Simulation summary

PET-OMAD-S (machine-learned potential) gives BaSrAu4Ag2Zn4 (space group C2/m, No. 12) (at 3 GPa) a volume per atom of 20 Å³ per atom.
DFT-PBEsol gives titanite-type CaAlTaO5 a volume per atom of 13 Å³ per atom. Measurements on CaAlTaO5 (P21/c) find a volume of 12.47 Å³/atom (170 K, diffraction).
DFT-r2SCAN predicts that MoO3 (space group Pnna, No. 52) has a volume per atom of 14 Å³ per atom. Experiment gives MoO3 (Pnma) a volume of 12.69 Å³/atom (diffraction).
r²SCAN+rVV10 predicts that AuGaO2 (space group R-3m, No. 166) has a volume per atom of 12 Å³ per atom.
DFT-HSE06 gives WVGeSi3 (space group Amm2, No. 38) a volume per atom of 13 Å³ per atom.
DFT-HSE06 gives Re3C (space group P-6m2, No. 187) a volume per atom of 12 Å³ per atom.
DFT-PBEsol predicts that Ta7Pt (space group I4/mmm, No. 139) has a volume per atom of 17 Å³ per atom.
DFT-PBEsol predicts that Pt2Si (space group P4/nmm, No. 129) has a volume per atom of 15 Å³ per atom. In the lab, Pt2Si (I4/mmm) shows a volume of 15.49 Å³/atom (diffraction).
DFT-r2SCAN predicts that LiK2BiF6 (space group R-3) has a volume per atom of 15 Å³ per atom.
DFT-r2SCAN gives Nb4PdIn (space group P2/m, No. 10) a volume per atom of 18 Å³ per atom.
EAM (force field) predicts that L12 PdCu3 (space group Pm-3m, No. 221) has a volume per atom of 13 Å³ per atom. As measured, PdCu3 (Pm-3m) has a volume of 12.56 Å³/atom (diffraction).
r²SCAN+rVV10+SOC predicts that MgBeGe2As4 (space group I-4, No. 82) has a volume per atom of 22 Å³ per atom.